First-principles data

hybrid DFT (HSE06) run on K2SrSnS4 (I-42m), -4.5% biaxial strain in the (001) plane finished: theoretical Eg (direct) = 3.479 eV
hybrid DFT (HSE06) run on Li2BaBiP (I4mm) (remark: doubtful) finished: theoretical Eg (direct) = 0.741 eV
hybrid DFT (HSE06) run on BaLaS2F (P4/nmm), +0.5% biaxial strain in the (100) plane finished: theoretical Eg (direct) = 1.319 eV, E_strain = 0.408 meV/atom, mean biaxial stress (tension positive) = 0.498 GPa
DFT (r2SCAN) run on MoBr6 (R-3), at 4 GPa (remark: doubtful: the gap is so narrow that the bands may be crossed or inverted) finished: theoretical Eg (direct) = 0.137 eV
r2SCAN+D3(BJ) run on GaSbSSe2 (P3m1) (remark: doubtful: the gap is so narrow that the bands may be crossed or inverted) finished: theoretical Eg (direct) = 0.632 eV
hybrid DFT (HSE06) run on FrBiBr6 (R-3), +0.75% biaxial strain in the (11-20) plane finished: theoretical Eg (direct) = 1.361 eV
HSE06+D3(BJ) run on gamma-InSe (R3m) finished: theoretical Eg (direct) = 1.155 eV; vs measured: smallest direct gap = 1.35 eV (rhombohedral)
hybrid DFT (HSE06) run on Ga2Al2P3Sb (R3m) finished: theoretical Eg (direct) = 0.815 eV
DFT (LDA) run on SnO2 (Pnma) finished: theoretical Eg (direct) = 1.386 eV; vs measured: SnO2 (P42/mnm): band gap = 3.6 eV (n-type)
GW (G0W0@PBE) run on SrGe2S3 (P-3m1) finished: theoretical Eg (direct) = 1.434 eV
rSCAN run on SrGe2Br6 (C2/m) finished: theoretical Eg (direct) = 2.918 eV
hybrid DFT (HSE06) run on Ga2O3 (Pbcn), -1% uniaxial strain along [001] finished: theoretical Eg (direct) = 4.526 eV, E_strain = 0.888 meV/atom, uniaxial normal stress (compression negative) = -3.066 GPa; vs measured: unstrained Ga2O3 (β, C2/m): smallest direct gap = 4.9 eV (ARPES)
hybrid DFT (HSE06) run on Cs2NaInI4 (P2/m), +1% biaxial strain in the (001) plane finished: theoretical Eg (direct) = 3.617 eV
GW (G0W0@PBEsol) run on δ-GaSe (P63mc), +1% uniaxial strain along [11-20] finished: theoretical Eg (direct) = 1.779 eV; vs measured: GaSe (P63mc): band gap = 3.5 eV (film, 1 layer, 77 K, scanning tunnelling spectroscopy)
hybrid DFT (HSE06) run on Ga2B6N5P3 (P3m1), on the lattice of Al2B6N5P3 finished: theoretical Eg (direct) = 1.187 eV
HSE06+D3 run on GaCl2I (C2/m), at 3 GPa finished: theoretical Eg (direct) = 4.174 eV